DFT results

Calculations on 6H-carborundum in P6_3mc, hexagonal with PBEsol yield an average volume per atom of 10.4 Å³ per atom. Measurements on it find a volume of 10.36 Å³/atom (6-layer polytype, diffraction).

With rVV10, we obtain for C4H16Cl4FeN2 in P2_1/c, monoclinic (at p = 1 GPa) an average volume per atom of 10.4 Å³ per atom. Experiment gives C4H16Cl4FeN2 (P21/c) at ambient pressure a volume of 11.92 Å³/atom (173 K, diffraction).

Calculations on A15 V3Pt in Pm-3n, cubic (at p = 3 GPa) with SevenNet-l3i5 (machine-learned potential) yield an average volume per atom of 13.8 Å³ per atom. As measured, V3Pt (Pm-3n) at ambient pressure has a volume of 13.89 Å³/atom (diffraction).

With LDA, we obtain for Ru2RhNiAl4 in P4mm an average volume per atom of 12.6 Å³ per atom.

With SevenNet-l3i5+D3(BJ) (machine-learned potential), we obtain for cadmium diarsenide in I4_122, tetragonal ((110) plane strained biaxially by +1%) an average volume per atom of 25.1 Å³ per atom.

With r2SCAN+D3(BJ), we obtain for C3H3IN2O3 in P2_1/m, monoclinic an average volume per atom of 12.9 Å³ per atom.

With PET-OMAD-S (machine-learned potential), we obtain for ordered Cs0.25K0.25Na0.5MgP in I4mm, tetragonal an average volume per atom of 24.8 Å³ per atom.

Calculations on Ir8Ni3 in C2/m, monoclinic (at p = 2.5 GPa) with SOGGA11 yield an average volume per atom of 13.5 Å³ per atom.

Calculations on Ba2SrCdTe4 in Cmmm, orthorhombic with PBEsol yield an average volume per atom of 37.6 Å³ per atom.

With PBEsol, we obtain for Co6NiTa2Sn2 in P3m1, trigonal an average volume per atom of 13.4 Å³ per atom.

Calculations on NiAg5In4 in C2/m (+1.2% biaxial strain in the (001) plane) with HSE06 yield an average volume per atom of 21.1 Å³ per atom.

Calculations on TaNbRuCo3 in R3m, rhombohedral with PBEsol yield an average volume per atom of 13.0 Å³ per atom.

With WC, we obtain for CaPt2GaPb in P4/nmm, tetragonal an average volume per atom of 20.8 Å³ per atom.

Calculations on Ba3CaGe2O9 in P-3m1, trigonal with MACE-MPA-0 (machine-learned potential) yield an average volume per atom of 14.2 Å³ per atom.

Calculations on Ba2UAu2S5 in C2/m, monoclinic with r2SCAN (remark: doubtful: the cell isn't fully relaxed) yield an average volume per atom of 25.3 Å³ per atom.

With BEEF-vdW, we obtain for ZnGaSnSb3 in Imm2 an average volume per atom of 32.7 Å³ per atom.